DFT results

When Sc6TeSe5 (space group C2/m) is calculated with r2SCAN, the average volume per atom is 21.2 Å^3/atom.
When La3MnGaS7 (space group P6_3) is calculated with r2SCAN, the average volume per atom is 23.1 Å^3/atom. Measurements on it find a volume of 22.68 Å³/atom (diffraction).
We ran band alignment (HSE06, as a correction to r²SCAN+rVV10) on the (110) surface of Cu2ZnSiTeS3 (space group Cm) (remark: from the mean of two faces 1.1 eV apart; a learned potential puts a cut that couldn't be used 0.06 J/m² lower) and found that its HSE06 driving force for photocatalytic H₂ evolution at pH 7 is 0.53 eV, its OER driving force of photogenerated holes at pH 7 from HSE06 is 0.12 eV and its HSE06 limiting driving force for water splitting at pH 7 on the most stable surface is 0.12 eV.
We ran r2SCAN on LaTi2Ir2 (001) (space group I4/mmm) and found that its surface energy σ is 1.52 J m⁻².
We ran r2SCAN on Tl2GeF6 (space group P-3m1) and found that its density ρ is 6.92 g/cm³, its formation energy with respect to competing phases is -57 meV atom⁻¹ and its cohesive energy is 3.94 eV per atom.
When the (001) surface of Ti5Se (space group C2/m) is calculated with r2SCAN, the surface energy σ is 0.89 J m⁻².
We ran r²SCAN+rVV10 on the (20-1) surface of Bi3SbS6 (space group P21/m) and found that its surface energy σ is 0.36 J m⁻².
We ran r2SCAN on chalcostibite CuSbS2 and found that its formation enthalpy is -0.32 eV per atom. In the lab, CuSbS2 (Pnma) shows a formation enthalpy of -126.9 kJ/mol (powder, 298 K, EMF with a Cu+ solid electrolyte).
When La2Hf2O7 pyrochlore is calculated with r²SCAN, at 300 K with vibrations, the equilibrium volume at 300 K (r2SCAN + phonons) is 14.37 Å^3/atom.
When interstitial He in Ti5Si4 (space group P41212) is calculated with r2SCAN, the binding energy of a single interstitial He atom is -2.69 eV, the effective volume of one added helium atom is 5.6 Å^3 and the change in total magnetic moment of the cell on adding one He atom is 0.00 Bohr magnetons.
When orthorhombic Ba2In2O5 is calculated with DD-RSH-CAM with spin-orbit coupling, the calculated excess of the smallest direct bandgap over the fundamental bandgap at the DD-RSH-CAM level is 0.00 eV.
When the (21-30) surface of LaIr (space group P63/mmc) is calculated with r2SCAN, the surface energy σ is 1.15 J m⁻².